DFT results

Nb1 O6 Sc1 Sr2 (Fm-3m) (on the lattice of Ba2ScNbO6) was studied in MACE-MPA-0 (machine-learned potential) (remark: without LO-TO splitting), where its maximum zone-center phonon frequency (no LO-TO splitting) equals 751 cm-1. Within PET-OMAD-S (machine-learned potential), rock-salt strontium sulphide is found to have a G_H of 32.16 GPa, a Young's modulus (Voigt–Reuss–Hill average) of 79.83 GPa, a second-order elastic constant C11 of 117.0 GPa, a second-order elastic constant C12 of 18.60 GPa, a second-order elastic constant C44 of 24.03 GPa and a maximum phonon frequency at Γ (simulation cell) of 216.3 cm-1. Within SCAN, Cu1 Sr2 Zn1 (Amm2) is found to have an electronic DOS in a window of about ±0.2 eV centered on the Fermi energy of 0.613 states/eV per atom and a ⟨v_F⟩ of 4.675 10⁵ m/s. CuHg2GaSe4 (I-4) was studied in HSE06, where its atomic volume equals 25.5 Å^3/atom. Within r2SCAN, rhombohedral perovskite lanthanum gallate is found to have a length of lattice vector a of 5.531 Å, a length of lattice vector c of 13.35 Å, a density ρ of 7.229 g cm⁻³ and an avg. NN distance r_NN of 2.066 Å. In experiments on LaGaO3 (R-3c), a = 5.543, c = 13.433 Å (diffraction). In experiments on LaGaO3 (perovskite, Pnma), the density is 7.208 g/cm³ (from unit-cell volume). Within r2SCAN, barium aluminum tantalate (Fm-3m) is found to have a length of lattice vector a of 7.975 Å, a density ρ of 7.577 g cm⁻³, an avg. NN distance r_NN of 2.147 Å, a shortest center-to-vertex distance in the Al coordination polyhedron of 1.974 Å and a d_max from Al to its first coordination shell of 1.974 Å. Within PBEsol, Al1 Be4 Ir1 (F-43m) is found to have an E_f of -0.59 eV per atom. Ba1 H1 N1 Sr1 (R3m) was studied in PBEsol, where its calculated lowest direct bandgap equals 1.691 eV.